| compound | space group | case | measured | theory | remark | result |
|---|---|---|---|---|---|---|
| TaRhCo2 | P4/mmm | - | - | PET-OMat-S (machine-learned potential) | without LO-TO splitting | top zone-centre optical mode 246 1/cm |
| scandium aluminum nitride (Sc₅Al₂N₇) | C2/m | ε_biax = -1% in the (001) plane | - | PBEsol | - | calculated E_gap 0.3 eV |
| ordered Hf₀.₈Zr₀.₂C | I4/mmm | ε_biax = +1.5% in the (001) plane | - | PBE | - | electronic density of states near the Fermi level (within about 0.2 eV) 0.135 states/eV per atom; E(ε) − E(0) 9.428 meV per atom; average in-plane normal stress (+ tensile, − compressive) 7.791 GPa |
| niobium ruthenium oxide (NbRu₃O₈) | Cmmm | - | - | revPBE | - | formation enthalpy -1.4 eV per atom |
| magnesium manganese fluoride (MgMn₃F₈) | Immm | - | - | PBE | - | effective mass of electrons 0.56 m0 |
| GeSi14C | P3m1 | - | - | PET-OMat-S (machine-learned potential) | - | G_VRH 57.12 GPa; polycrystalline Young's modulus (Hill) 140.8 GPa; single-crystal elastic constant C11 161.4 GPa; single-crystal elastic constant C12 52.23 GPa; single-crystal elastic constant C13 38.56 GPa; single-crystal elastic constant C33 210.8 GPa |
| titanium niobium oxide (TiNbO₄) | P4̄m2 | pressure: 1.5 GPa | - | PBEsol | - | electronic density of states near the Fermi level (within about 0.2 eV) 0.705 states/eV per atom; near-EF spin polarization 84.25 %; highest spin magnetic moment among all atomic sites 0.352 μB |
| lanthanum iron phosphide (LaFe₄P₁₂) | Im3̄ | -2.4% axial strain in the [111] direction | unstrained LaFe4P12 (Im-3): band gap = 0 eV (a metal, no gap) | PBE | - | calculated E_gap 0.0 eV |